First-principles data

We ran SevenNet-l3i5 (machine-learned potential) on CoGe2Pd (space group P2_1, no. 4) and found that its formation energy is -0.26 eV/atom.
We ran HSE06@PBE on Bi4GeTe7 (space group P-3m1, no. 164) and found that its calculated smallest direct gap is 0.677 eV. Experiment gives it a band gap of 0.21 eV (electrical resistivity).
When B2NSb (space group P-6m2, no. 187) is calculated with PET-OMat-S (machine-learned potential) (remark: doubtful: it includes the strain energy of another functional's geometry), the formation energy is 1.63 eV/atom.
We ran PBE on 8H-SiC (space group P63mc) and found that its hole mass (harmonic mean over directions) is 0.628 m_e. In the lab, SiC (6H, P63mc) shows a hole mass of 1 m_e (single overall value).
When a sheet of ZrSn2S6 is calculated with HSE06@PBE, the calculated smallest direct gap is 2.332 eV.
When nickel(II) oxide (NiO) (space group Fm-3m, no. 225) (-3% (110) biaxial strain, out-of-plane dimension fixed) is calculated with PBE, the mean distance to the nearest neighbour is 2.043 Å, the shortest distance from O to its first shell of neighbours is 2.043 Å and the longest distance from O to its first shell of neighbours is 2.075 Å.
When CN4Nb4Ti (space group R3m, no. 160) (at p = 2.5 GPa) is calculated with r²SCAN, the lattice constant a is 3.089 Å, the lattice constant c is 38.24 Å, the density is 7.687 g/cm³, the mean distance to the nearest neighbour is 2.168 Å, the shortest distance from Nb to its first shell of neighbours is 2.162 Å and the longest distance from Nb to its first shell of neighbours is 2.255 Å.
We ran PBE+D3(BJ) on Mo2SSe2Te (space group P3m1, no. 156) (-1.5% axial strain in the [0001] direction) and found that its volume is 19.8 Å³/atom.
We ran PET-OMat-S (machine-learned potential) on CdHgSSe (space group Pmm2, no. 25) (remark: without LO-TO splitting) and found that its highest zone-center phonon frequency is 232 cm-1.
We ran r²SCAN on Ba2NbO6Sc (space group P4/mmm, no. 123) and found that its formation energy is -3.37 eV/atom.
When O7Sr3Zr2 (space group I4/mmm, no. 139) is calculated with PBE, the calculated band gap is 3.20 eV.
We ran MACE-MPA-0 (machine-learned potential) on Ga5AlN2P4 (space group Cm) (-2% uniaxial strain along [010]) and found that its energy relative to the unstrained cell is 2.314 meV/atom and its uniaxial stress, positive in tension is -2.088 GPa.
We ran LDA on CdS6Sn5 (space group Pm, no. 6) ((010)-plane biaxial strain: -0.75%) and found that its mean electron effective mass is 0.40 m_e.
We ran PBE on Ge3N8Si3 (space group Pm, no. 6) and found that its volume is 11.6 Å³/atom.
When B1 yttrium antimonide is calculated with r²SCAN, the volume is 29.9 Å³/atom. In experiments on it, the volume is 29.28 Å³/atom (diffraction).
We ran PBEsol on Cd3SSeTe (space group P3m1) (+3% biaxial strain in the (0001) plane) (remark: without LO-TO splitting) and found that its highest zone-center phonon frequency is 261 cm-1.
We ran WC on MoSnTe4 (space group P2/m, no. 10) and found that its density of states within about 0.2 eV of the Fermi level is 0.668 states/eV per atom.
We ran HSE06 on F2OSn2 (space group C2/m, no. 12) ((100)-plane biaxial strain: +1.6%) and found that its calculated band gap is 3.34 eV.
When CdSe4Zn3 (space group P-43m, no. 215) ((001)-plane biaxial strain: +0.8%) is calculated with MACE-MPA-0 (machine-learned potential), the volume is 25.4 Å³/atom.
We ran PBE+D2 on CaMn2Te3 (space group P-3m1) (remark: not the ground state) and found that its density of states within about 0.2 eV of the Fermi level is 0.348 states/eV per atom, its spin polarisation near the Fermi level is 17.08 % and its largest spin moment on one atom is 4.278 μB.
We ran r2SCAN+rVV10 on MoSSe (space group P-6m2) and found that its hole mass (harmonic mean over directions) is 0.743 m_e.
We ran PBEsol on SrPt2As2 (space group P4/nmm) (+1.5% uniaxial strain along [100], other dimensions held) (remark: doubtful: the k-mesh, or the interpolation on it, may be too coarse) and found that its density of states within about 0.2 eV of the Fermi level is 0.617 states/eV per atom.
We ran PBEsol on N2RuZr (space group P4/mmm, no. 123) (in the ZrCrN2 lattice) and found that its longitudinal speed of sound in a polycrystal is 7.097 km/s, its transverse speed of sound in a polycrystal is 3.200 km/s and its elastic Debye temperature is 490.2 K.
We ran PBEsol on CuI2Li (space group P4/mmm, no. 123) and found that its formation energy is -0.71 eV/atom.